Calculated properties

DFT-r2SCAN predicts that trigonal In2Ag2MgSr [P-3m1, No. 164] (remark: without LO-TO splitting) has a highest-frequency Γ mode without LO–TO splitting of 186 1/cm.
PET-MAD-S 1.6 (machine-learned potential) predicts that Ir4PtAl5 [P4/mmm] (remark: doubtful: it relaxed to a cell whose proportions differ from the given one's by over 8%) has a softest optical mode frequency at q = 0 (negative if unstable) of 60.25 1/cm.
DFT (LDA) gives TiPtS2Se2 [P3m1] (-3% uniaxial strain along [1-100], other dimensions held) a density of states within about 0.2 eV of the Fermi energy of 0.217 states/eV per atom.
Measurements on MgO (Fm-3m) find a volume of 9.28 Å³/atom (77 K, diffraction). rigid-ion Morse (force field) predicts that cubic MgO [F-43m, No. 216] has a V/N of 12.1 A^3/atom.
r2SCAN50 gives SC16 GaAs (+3% [001] uniaxial strain) a strain energy per atom of 8.796 meV atom⁻¹ and a uniaxial stress (tension positive) of 4.458 GPa.
DFT-r2SCAN gives tetragonal ordered Mg0.2Cd0.8O [I-4, No. 82] (-0.75% [001] uniaxial strain) a V/N of 15.3 A^3/atom.
Experiment gives unstrained SiSe2 (bulk chain structure of edge-sharing tetrahedra, Ibam) a highest zone-centre phonon of 515 cm⁻¹ (Raman). DFT-r2SCAN gives tetragonal SiSe2 [I-42d, No. 122] (under biaxial strain of +2.4% in the (001) plane) (remark: without LO-TO splitting) a highest-frequency Γ mode without LO–TO splitting of 448 1/cm.
r2SCAN+SOC gives trigonal IrLiRb2Br6 [P-3m1, No. 164] (under biaxial strain of -1.2% in the (11-20) plane) a strain energy per atom of 0.781 meV atom⁻¹ and a mean biaxial stress (tension positive) of -0.350 GPa.